First-principles data

NiTa$_{1.5}$Sb$_{0.5}$O$_6$ [No. 136], random solid solution by r2SCAN+U => volume 11.3 Å³/atom
AlBaFO$_4$Sr$_2$ [No. 140] by r²SCAN => volume 14.8 Å³/atom
Ca4Ir0.25Pd0.75O6 [R-3c], random alloy by r²SCAN => volume 12.7 Å³/atom
MgO2 [Pa-3] by r²SCAN => volume 9.4 Å³/atom
LaRhSi [P213] by r²SCAN => volume 21.8 Å³/atom
CaFe$_2$LaO$_6$ [No. 31] by r²SCAN => volume 11.4 Å³/atom; vs lab value: CaFe2LaO6 (P-1): volume = 12.11 Å³/atom (diffraction)
Zn0.25Mg0.75V2O4 [I41/a], random alloy by r2SCAN+U => volume 10.7 Å³/atom
Bi$_3$InO$_6$ [No. 148] by r²SCAN => volume 16.6 Å³/atom
ZrFe$_{0.25}$Co$_{0.75}$Si [No. 62], random solid solution by r²SCAN => volume 14.9 Å³/atom
Hf2NbC3 [P-3m1] by r²SCAN => volume 12.0 Å³/atom
barium zincate (BaZnO$_2$) [No. 152] by r²SCAN => volume 16.8 Å³/atom; vs lab value: volume = 16.84 Å³/atom (diffraction)
La$_3$Ir$_{0.375}$Nb$_{0.625}$O$_7$ [No. 63], random solid solution by r²SCAN => volume 14.9 Å³/atom
Sc0.125Y0.875AlO3 [Pnma], random alloy by r²SCAN => volume 10.1 Å³/atom
MnIr$_{0.5}$Pd$_{0.5}$ [No. 123], random solid solution by r²SCAN => volume 14.2 Å³/atom
Ba$_2$Sn$_{0.389}$Zr$_{0.611}$O$_4$ [No. 139], random solid solution by r²SCAN => volume 16.7 Å³/atom
Cu$_2$HgS$_2$Se$_2$Sn [No. 5] by r²SCAN => volume 22.9 Å³/atom
Ta$_{0.5}$Cr$_{0.5}$Si$_2$ [No. 180], random solid solution by r²SCAN => volume 13.1 Å³/atom
Zr$_5$Ge$_{0.75}$Pt$_{2.25}$ [No. 193], random solid solution by r²SCAN => volume 19.9 Å³/atom
Zr$_5$ZnSn$_{1.5}$Sb$_{1.5}$ [No. 193], random solid solution by r²SCAN => volume 21.1 Å³/atom
Pd$_2$Ge$_{0.476}$As$_{0.524}$ [No. 189], random solid solution by r²SCAN => volume 15.3 Å³/atom
monoclinic strontium iron tungstate by r2SCAN+U => volume 12.7 Å³/atom; vs lab value: volume = 12.57 Å³/atom (diffraction)
Pb$_{0.867}$Zn$_{0.133}$Te [No. 225], random solid solution by r2SCAN+rVV10 => volume 33.4 Å³/atom
pyrochlore iridate Y$_2$Ir$_2$O$_7$ by r²SCAN => volume 11.9 Å³/atom
LaMnO$_6$SnSr [No. 1] by r2SCAN+U => volume 12.8 Å³/atom